{"compound": "AlIn3P4", "space_group": "P-43m", "method": "SevenNet-0 (machine-learned potential)", "volume [Å³ per atom]": 25}
{"compound": "hafnium silicon telluride (HfSiTe)", "space_group": "No. 129", "method": "DFT (PBE)", "volume [Å³ per atom]": 23, "observed": "volume 21.84 Å³/atom (diffraction)"}
{"compound": "diamond-cubic germanium", "space_group": "No. 227", "method": "DFT (PBE)", "volume [Å³ per atom]": 24, "observed": "volume 22.64 Å³/atom (298 K, diffraction)"}
{"compound": "ordered Sn0.25Ge0.25Si0.5O2", "space_group": "No. 6", "method": "MACE-MPA-0+D3(BJ) (machine-learned potential)", "volume [Å³ per atom]": 9}
{"compound": "MgSc2GeO6", "space_group": "No. 14", "method": "rigid-ion Morse (force field)", "volume [Å³ per atom]": 10}
{"compound": "anatase TiO2", "space_group": "I41/amd", "method": "Buckingham (force field)", "volume [Å³ per atom]": 11, "observed": "volume 11.17 Å³/atom (diffraction)"}
{"compound": "LaThIr6B4", "space_group": "No. 191", "method": "DFT (PBEsol)", "volume [Å³ per atom]": 14}
{"compound": "BaCo2AsPO8", "space_group": "R3", "method": "MACE-MPA-0 (machine-learned potential)", "volume [Å³ per atom]": 13}
{"compound": "AlInO3", "space_group": "No. 12", "method": "DFT (PBE)", "volume [Å³ per atom]": 12}
{"compound": "Ag3NbTe2S2", "space_group": "Cmm2", "method": "DFT (PBEsol)", "volume [Å³ per atom]": 28}
{"compound": "BaTiO3", "space_group": "Amm2", "method": "DFT (PBE)", "volume [Å³ per atom]": 13, "observed": "volume 12.85 Å³/atom (diffraction)"}
{"compound": "VTaO4", "space_group": "No. 65", "method": "DFT (PBE)", "volume [Å³ per atom]": 11}
{"compound": "MgScZr6Si8", "space_group": "C2", "method": "WC", "volume [Å³ per atom]": 17}
{"compound": "HgSnNP", "space_group": "No. 156", "method": "PET-MAD-S 1.6 (machine-learned potential)", "volume [Å³ per atom]": 21}
{"compound": "RuPd2NiGe2", "space_group": "No. 115", "method": "PET-OMat-S (machine-learned potential)", "volume [Å³ per atom]": 15}
{"compound": "SrCuFeO3", "space_group": "No. 38", "method": "MACE-MPA-0 (machine-learned potential)", "volume [Å³ per atom]": 14}